First-principles data

Y₃SnAs₄ (Pm-3m) / LDA / volume: 23.3 Å³/atom
BaAl₂AgGe (I4mm) / r2SCAN / resistivity times mean free path, ρλ (along c): 200.4 10⁻¹⁶ Ω m²
TiPtO₄ (I4₁md), in the SnPtO₄ lattice / r2SCAN / computed smallest direct gap: 0.877 eV
Ga2Al2P3Sb (R3m) / PBE0 / computed band gap: 1.22 eV
rubidium aluminate (RbAlO₂) (I-42d) / M06-SX / mean electron effective mass: 0.38 m_e
MgScNO (Pmma) / r2SCAN / mean electron effective mass: 0.74 m_e
Sr2LuFeO6 (Fm-3m) / HSE06 (remark: not the ground state) / net magnetic moment: 0.30 μB/atom
InGaO₃ (Cmc2₁), -0.75% uniaxial deformation along [100] / r²SCAN+D3(BJ) / lattice constant a: 3.235 Å / lattice constant b: 14.79 Å / lattice constant c: 5.150 Å / density: 6.268 g/cm³ / mean distance to the nearest neighbour: 1.908 Å / shortest distance from Ga to its first shell of neighbours: 1.804 Å
Ga₂NSb (Pmc2₁) / HSE06 / density of states within about 0.2 eV of the Fermi level: 0.127 states/eV per atom
GaAlBSb₃ (C222₁) / PBEsol / bulk modulus: 65 GPa
Nb2WVC4 (P3m1) / PBEsol / density of states within about 0.2 eV of the Fermi level: 0.742 states/eV per atom / shear modulus (Hill average): 140.5 GPa / Young's modulus (Hill average): 366.7 GPa / elastic constant C11: 527.1 GPa / elastic constant C12: 195.8 GPa / elastic constant C13: 158.3 GPa
aluminum (Al) (Fm-3m), -3.6% uniaxial deformation along [111] / PBEsol+D3 / density of states within about 0.2 eV of the Fermi level: 0.371 states/eV per atom / mean Fermi velocity: 14.86 10⁵ m/s / Drude plasma energy (mean over directions): 12.43 eV / Drude plasma energy (in the basal plane): 12.63 eV / Drude plasma energy (along c): 12.01 eV / resistivity times mean free path, ρλ (mean over directions): 5.059 10⁻¹⁶ Ω m²; vs measured: unstrained Al (Fm-3m): plasma energy = 14.98 eV, plasma energy = 15.2 eV (from fit of measured dielectric function to free-electron model, optical), plasma energy = 12.5 eV (by fitting optical data), product of resistivity and mean free path = 7.6 10⁻¹⁶ Ω m² (single crystal, by Fuchs' model, residual resistivity against thickness)
NaCl-type indium monoselenide / r2SCAN / volume: 25.2 Å³/atom
YPdAg₄ (R3m) / optB86b-vdW / volume: 18.7 Å³/atom
zinc metastannate (ZnSnO₃) (Amm2) / LDA (remark: without LO-TO splitting) / highest zone-center phonon frequency: 741 cm-1
Ga5As4Sb (Imm2) / GFN1-xTB (tight binding) / shear modulus (Hill average): 27.89 GPa / Young's modulus (Hill average): 71.72 GPa / Poisson's ratio (Hill average): 0.286 / Vickers hardness (empirical estimate): 4.212 GPa / longitudinal speed of sound in a polycrystal: 4.264 km/s / transverse speed of sound in a polycrystal: 2.336 km/s